DFT results

According to MACE-MPA-0 (machine-learned potential), CdZrO3 in Pm-3m (on the lattice of CaZrO3) (remark: without LO-TO splitting) has a highest-frequency Γ mode without LO–TO splitting of 588 cm^-1.
At the RPBE level, zinc oxide in P4₂/mnm (remark: without LO-TO splitting) shows a highest-frequency Γ mode without LO–TO splitting of 554 cm^-1. Measurements on ZnO (P63mc) find a highest zone-centre phonon of 552 cm⁻¹ (the silent B1 mode, at 10 K, by inelastic neutron scattering, on a single crystal).
At the EAM (force field) level, W₂Pt in Fm3̄m (at the lattice parameters of W₂Ni) (remark: without LO-TO splitting) shows a highest-frequency Γ mode without LO–TO splitting of 190 cm^-1.
According to EAM (force field), CoPdPt in P3m1 (remark: without LO-TO splitting) has a highest-frequency Γ mode without LO–TO splitting of 248 cm^-1.
According to SevenNet-l3i5+D3(BJ) (machine-learned potential), In2SeS in P-6m2 (remark: without LO-TO splitting) has a highest-frequency Γ mode without LO–TO splitting of 274 cm^-1.
According to GGA-PBEsol, rock-salt barium sulfide (remark: without LO-TO splitting) has a highest-frequency Γ mode without LO–TO splitting of 145 cm^-1. Measurements on it find a highest zone-centre phonon of 150 cm⁻¹ (infrared reflection TO mode).
At the SevenNet-0 (machine-learned potential) level, zinc-blende gallium arsenide in F4̄3m ((001) plane strained biaxially by -1%) (remark: without LO-TO splitting) shows a highest-frequency Γ mode without LO–TO splitting of 220 cm^-1. In experiments on unstrained GaAs (F-43m), the highest zone-centre phonon is 268.2 cm⁻¹ (far-infrared ellipsometry).
According to GGA-PBE, SiGe in Pmma ((100) plane strained biaxially by +1.2%) (remark: without LO-TO splitting) has a highest-frequency Γ mode without LO–TO splitting of 461 cm^-1. In experiments on Si0.5Ge0.5 (diamond-type random alloy, Fd-3m), the highest zone-centre phonon is 490 cm⁻¹ (film, 300 K, Raman scattering).
According to MACE-MPA-0 (machine-learned potential), In2ScAlO6 in P4/mmm (remark: without LO-TO splitting) has a highest-frequency Γ mode without LO–TO splitting of 742 cm^-1.
At the SevenNet-0 (machine-learned potential) level, CoPt₃Ni₄Si₈ in Cm (remark: without LO-TO splitting) shows a highest-frequency Γ mode without LO–TO splitting of 367 cm^-1.
According to GGA-PBEsol, a sheet of tantalum disulfide (remark: without LO-TO splitting) has a highest-frequency Γ mode without LO–TO splitting of 378 cm^-1.
At the vdW-DF2 level, HgPbSe2 in P4/mmm (on the lattice of HgPbS2) (remark: without LO-TO splitting) shows a highest-frequency Γ mode without LO–TO splitting of 137 cm^-1.
According to PET-OMat-S (machine-learned potential), Pb₂HfZrS₆ in Pmm2 (remark: without LO-TO splitting) has a highest-frequency Γ mode without LO–TO splitting of 380 cm^-1.
At the GFN1-xTB (tight binding) level, rutile titanium dioxide (uniaxial [001] strain of -1%) (remark: without LO-TO splitting) shows a highest-frequency Γ mode without LO–TO splitting of 667 cm^-1. When unstrained TiO2 (rutile, P42/mnm) is measured, the highest zone-centre phonon is 826 cm⁻¹ (B2g, highest Raman-active mode).
According to GGA-PBEsol, PbF2 in Fm-3m (-1.5% biaxial strain in the (111) plane) (remark: without LO-TO splitting) has a highest-frequency Γ mode without LO–TO splitting of 257 cm^-1. Experimentally, unstrained PbF2 (Fm-3m) has a highest zone-centre phonon of 257 cm⁻¹ (300 K, Raman scattering).
At the optB88-vdW level, SnGe₃S₄ in Pm (remark: without LO-TO splitting) shows a highest-frequency Γ mode without LO–TO splitting of 301 cm^-1.
At the PET-OMat-S (machine-learned potential) level, BaMoS₃ in P6₃/mmc (remark: without LO-TO splitting) shows a highest-frequency Γ mode without LO–TO splitting of 355 cm^-1.
At the r²SCAN level, NbAlN₂ in P3̄m1 ((0001) plane strained biaxially by -2.4%) (remark: without LO-TO splitting) shows a highest-frequency Γ mode without LO–TO splitting of 754 cm^-1.
At the MACE-MPA-0 (machine-learned potential) level, Pb₂SnTiO₆ in P4mm (remark: without LO-TO splitting) shows a highest-frequency Γ mode without LO–TO splitting of 713 cm^-1.
According to GGA-PBE, MgZnTe₂ in P3m1 (remark: without LO-TO splitting) has a highest-frequency Γ mode without LO–TO splitting of 251 cm^-1.
At the PET-OMAD-S (machine-learned potential) level, SrAu₂ in P6/mmm ((0001) plane strained biaxially by -0.5%) (remark: without LO-TO splitting) shows a highest-frequency Γ mode without LO–TO splitting of 134 cm^-1.
According to GGA-PBE, a sheet of yttrium chloride (biaxially strained in plane by -0.75%) (remark: without LO-TO splitting) has a highest-frequency Γ mode without LO–TO splitting of 303 cm^-1.
According to GGA-PBE, CaAl₂Si₂ in P3̄m1 ((0001) plane strained biaxially by +2%) (remark: without LO-TO splitting) has a highest-frequency Γ mode without LO–TO splitting of 351 cm^-1.
At the GGA-PBE level, MgZnO₂ in P3m1 (uniaxial [112̄0] strain of -2.4%) (remark: without LO-TO splitting) shows a highest-frequency Γ mode without LO–TO splitting of 524 cm^-1.
According to PBEsol+D3(BJ), LaBi₂O₄Cl in P4/mmm (shear strain of +2.25% between the [110] and [001] directions) (remark: without LO-TO splitting) has a highest-frequency Γ mode without LO–TO splitting of 525 cm^-1.
According to GGA-PBEsol, ScAs in F-43m (remark: without LO-TO splitting) has a highest-frequency Γ mode without LO–TO splitting of 248 cm^-1.
According to GGA-PBEsol, B2 TiZn in Pm-3m (remark: without LO-TO splitting) has a highest-frequency Γ mode without LO–TO splitting of 234 cm^-1.
At the SevenNet-0 (machine-learned potential) level, spinel ZnSc₂O₄ (remark: without LO-TO splitting) shows a highest-frequency Γ mode without LO–TO splitting of 595 cm^-1.
According to MACE-MPA-0 (machine-learned potential), La₂TiScO₆ in P4/mmm (remark: without LO-TO splitting) has a highest-frequency Γ mode without LO–TO splitting of 674 cm^-1.
According to r²SCAN, Pt₂BC₂ in I4/mmm (remark: without LO-TO splitting) has a highest-frequency Γ mode without LO–TO splitting of 1545 cm^-1.
According to bond-order (force field), CdZnTe₂ in P4̄m2 (remark: without LO-TO splitting) has a highest-frequency Γ mode without LO–TO splitting of 236 cm^-1.
At the AM05 level, NiTiSb in F-43m (on the lattice of NiMnSb) (remark: without LO-TO splitting) shows a highest-frequency Γ mode without LO–TO splitting of 242 cm^-1.